Calculated properties

[DFT-HSE06] CoW (space group Pm-3m), lattice parameters set to CoFe values: net magnetic moment μ = 1.1 μ_B/atom
[r2SCAN+rVV10] Ni3PdAg (space group C2/c): net magnetic moment μ = 0.5 μ_B/atom
[DFT-HSE06] Fe6TlGe (space group P4/mmm): net magnetic moment μ = 2.2 μ_B/atom
[r2SCAN-L] TiV (space group Cmmm), lattice parameters set to TiNb values: net magnetic moment μ = 1.4 μ_B/atom
[DFT-r2SCAN] MnIrRhSn (space group Pmmm), lattice parameters set to MnCoIrSn values (remark: doubtful: it relaxed to a cell whose proportions differ from the given one's by over 8%): net magnetic moment μ = 1.2 μ_B/atom
[DFT-HSE06] MnTiNbAu (space group Cmm2): net magnetic moment μ = 0.7 μ_B/atom
[DFT (LDA)] Heusler Co2MnGa: net magnetic moment μ = 1.0 μ_B/atom; vs expt.: saturation moment per atom = 1.012 μB (L21 full Heusler (Cu2MnAl type), magnetometry)
[DFT-PBEsol] Fe2Co2Al (space group R-3m): net magnetic moment μ = 1.5 μ_B/atom
[TM] VAu (space group P4/nmm), lattice parameters set to TiAu values: net magnetic moment μ = 0.4 μ_B/atom
[r2SCAN+D3(BJ)] orthorhombic CuGeO3, -1.5% uniaxial deformation along [010], cell otherwise fixed (remark: not the ground state): net magnetic moment μ = 0.2 μ_B/atom
[vdW-DF-cx] BaSrCaFeS6 (space group F-43m): net magnetic moment μ = 0.3 μ_B/atom
[DFT-r2SCAN] MoMnIrNi (space group Pmmm) (remark: doubtful): net magnetic moment μ = 0.4 μ_B/atom